We ran DD-r2SCANH with spin-orbit coupling on PbFCl-type SrIF and found that its theoretical band gap is 6.5 eV. We ran r²SCAN on barium scandium oxide (Ba3Sc4O9) (R-3m) and found that its theoretical band gap is 4.0 eV. We ran GGA-PBE on a (111) slab of C15 Laves phase BaRh2 and found that its work function is 2.1 eV. We ran r²SCAN on a (0001) slab of HfPt3 intermetallic (P6_3/mmc) and found that its surface energy is 1.8 J/m2. We ran PBEsol, with faces that a learned potential relaxed and DFT didn't on calcium aluminum silicide (CaAl2Si2) (P-3m1) (face: (0 0 1)) and found that its formation energy of a 5 nm particle, from slabs that a learned potential relaxed and DFT didn't is -0.152 eV per atom. We ran r2SCAN+rVV10 on the (0001) surface of rhombohedral Al4C3 (R-3m) and found that its surface energy is 1.4 J/m2. We ran r²SCAN on Cl|Si2Ge2|H at +1% strain with 12.5×10¹² holes per cm² and found that its Stark shift of the gap is -130 meV. We ran VASP (PBEsol) on a crystal of GaAs grown at anion share 0.7 and a temperature of 400 °C, with zinc doping of 10^17.4 per cm³ and found that its log10 of the holes per cm³ is 17.37, its log10 of the solubility per cm³ is 20.35 and its supersaturation is -0.773 eV. When calcite LuBO3 (R-3c) is calculated with r2SCAN+rVV10, the volume is 11 Å³/atom. When LuBO3 (R-3c) is measured, the volume is 11.31 Å³/atom (diffraction). When KBICl3 (Cm) is calculated with r2SCAN+rVV10, the volume is 29 Å³/atom. We ran r²SCAN on calcium rhodium antimonide (CaRh2Sb) (Fm-3m) and found that its density is 8.67 g/cm³, its cohesive energy is 4.41 eV/atom and its states at Fermi level is 0.42 per eV per atom. When a (001) slab of platinum phosphide (Pt6P) (P4/mmm) is calculated with r²SCAN, the surface energy is 1.1 J/m2.